Simulation summary

Within PBEsol+D3, H12CuSnN2O6 [P-1] is found to have a hole mass (harmonic mean over directions) of 2.744 m_e and a largest spin moment on one atom of 0.578 μB.

Within MACE-MPA-0 (machine-learned potential), scandium yttrium gallium oxide (ScYGa2O6) [R32] (pressurized to 4.5 GPa) is found to have a volume of 10.7 Å³ per atom.

NaCl-type GaN was studied in PBEsol (remark: without LO-TO splitting), where its top optical phonon equals 242 cm⁻¹. Experimentally, GaN (F-43m) has a highest zone-centre phonon of 552 cm⁻¹.

ScB3N4 [Amm2] (lattice fixed to that of AlB3N4) was studied in LDA, where its density of states within about 0.4 eV of the Fermi level equals 0.138 states/eV per atom.

Within PBEsol, cadmium telluride (CdTe) is found to have a hole mass (harmonic mean over directions) of 0.137 m_e. In experiments on it, the hole mass is 0.63 m_e.

Within PBEsol, the Na-Y-Pd compound NaYPd10 [P6/mmm] ([0001] axis strained uniaxially by -0.8%) is found to have a density of states within about 0.4 eV of the Fermi level of 0.819 states/eV per atom, an energy relative to the unstrained cell of 0.651 meV/atom and a uniaxial stress, positive in tension of -1.640 GPa.

GePb2O6 [C2] was studied in PBEsol (remark: doubtful: the gap is so narrow that the bands may be inverted), where its hole mass (harmonic mean over directions) equals 2.497 m_e.

Within PBEsol, tin sulfide (SnS) [Pnma] is found to have a lowest optical phonon at the zone centre (negative if imaginary) of 39.11 cm⁻¹.